Simulation summary

r2SCAN predicts that YAlSe3 [P2_1/c] has a total magnetic moment per atom of 0.0 Bohr magnetons per atom. r2SCAN predicts that DyZnGa [P63/mmc] (remark: 4f moments left out) has a total magnetic moment per atom of 0.0 Bohr magnetons per atom. r2SCAN gives SrCa3Ag4 [Pmm2] a total magnetic moment per atom of 0.0 Bohr magnetons per atom. r2SCAN gives Cr7ReN16 [P-6m2] (remark: the magnetic order is undecided) a total magnetic moment per atom of 0.0 Bohr magnetons per atom. r2SCAN predicts that Sr8Mn4Ge7SiO4S24 [Cm] has a total magnetic moment per atom of 0.0 Bohr magnetons per atom. r2SCAN gives eta-Mo3Co3N a total magnetic moment per atom of 0.9 Bohr magnetons per atom. r2SCAN predicts that YZrIn6 [P4/mmm] has a total magnetic moment per atom of 0.0 Bohr magnetons per atom. r2SCAN predicts that Mg3TaIr4 [Im-3m] has a total magnetic moment per atom of 0.0 Bohr magnetons per atom. r2SCAN predicts that Pt4Cu7 [P-1] has a total magnetic moment per atom of 0.0 Bohr magnetons per atom. r²SCANh predicts that CuGa5Se8 [P-42m] has a total magnetic moment per atom of 0.0 Bohr magnetons per atom. r2SCAN predicts that NaGdCl4 [P-1] (remark: the magnetic order is undecided) has a total magnetic moment per atom of 1.2 Bohr magnetons per atom. In experiments on GdTaO4 (C2/c), the saturation moment per atom is 1.147 μB (powder, saturating magnetisation at 2 K and 9 T). r2SCAN gives fergusonite gadolinium tantalate [C2/c] a total magnetic moment per atom of 0.0 Bohr magnetons per atom. r²SCAN+U gives Y7GaCr8Te8O48 [P-1] a total magnetic moment per atom of 0.0 Bohr magnetons per atom. r2SCAN predicts that CaPd5Te [P4/mmm] has a total magnetic moment per atom of 0.0 Bohr magnetons per atom. r²SCAN+U predicts that Fe4Ti2O9 [P-1] has a total magnetic moment per atom of 0.0 Bohr magnetons per atom. r2SCAN gives Mg26SiSe27 [Fm-3m] a total magnetic moment per atom of 0.0 Bohr magnetons per atom. r2SCAN predicts that CoAl6Pb2 [P-62m] has a total magnetic moment per atom of 0.0 Bohr magnetons per atom. r2SCAN gives DyPdGe [Imm2] (remark: 4f moments left out) a total magnetic moment per atom of 0.0 Bohr magnetons per atom. HSE06+D3 predicts that chalcopyrite silver aluminium selenide has a total magnetic moment per atom of 0.0 Bohr magnetons per atom. r2SCAN gives Ni2GeSi [P2_1/m] a total magnetic moment per atom of 0.0 Bohr magnetons per atom. r2SCAN gives Sc2SnN [P63/mmc] a total magnetic moment per atom of 0.0 Bohr magnetons per atom. HSEsol gives Cu2MgSiS4 [Pmn21] a total magnetic moment per atom of 0.0 Bohr magnetons per atom. r2SCAN gives Mn12Ge5 [I4/m] a total magnetic moment per atom of 0.0 Bohr magnetons per atom. r2SCAN predicts that UHf4C5 [R-3m] has a total magnetic moment per atom of 0.0 Bohr magnetons per atom. r²SCAN+U predicts that Ba4Sr2Gd2Co4O15 [Cc] (remark: the magnetic order is undecided) has a total magnetic moment per atom of 0.2 Bohr magnetons per atom. r2SCAN predicts that LaPt2Al3 [C2/m] has a total magnetic moment per atom of 0.0 Bohr magnetons per atom. HSE06 gives Ge3Si13 [P1] a total magnetic moment per atom of 0.0 Bohr magnetons per atom. HSEsol predicts that Zn8Ge8BiSb15 [C2] has a total magnetic moment per atom of 0.0 Bohr magnetons per atom. r2SCAN gives Y6SbS4 [Cmcm] a total magnetic moment per atom of 0.0 Bohr magnetons per atom. r2SCAN predicts that Sr4RhO6 [R-3c] (remark: the magnetic order is undecided) has a total magnetic moment per atom of 0.1 Bohr magnetons per atom. HSE06 gives RbGe3NbO9 [P-6c2] a total magnetic moment per atom of 0.0 Bohr magnetons per atom. r²SCAN+rVV10 predicts that Ag8Hg16PdIn7Se32 [P1] has a total magnetic moment per atom of 0.0 Bohr magnetons per atom.